| Compound | Symmetry | Method | Remark | Result | measured |
|---|---|---|---|---|---|
| ZnSeO3 | R-3 | r2SCAN+rVV10 | - | volume 13.0 Å^3/atom | ZnSeO3 (Pbca): volume 13.40 Å³/atom (diffraction) |
| Ge2 I2 Se1 | R-3m | r2SCAN+rVV10 | - | heat of formation -0.24 eV atom⁻¹ | - |
| C1 Ga1 N2 Ti4 | P6_3/mmc | DFT (r2SCAN) | - | mass per unit volume 5.50 g/cm3; signed distance to the hull of all other phases (positive above) 11 meV atom⁻¹; cohesive energy Ec 6.25 eV atom⁻¹; total DOS at the Fermi energy 0.51 per eV per atom | - |
| Ba1 Ni1 O8 Rh3 | R-3m | r2SCAN+U | the magnetic order is undecided | magnetic moment per atom 0.00 μB/atom | - |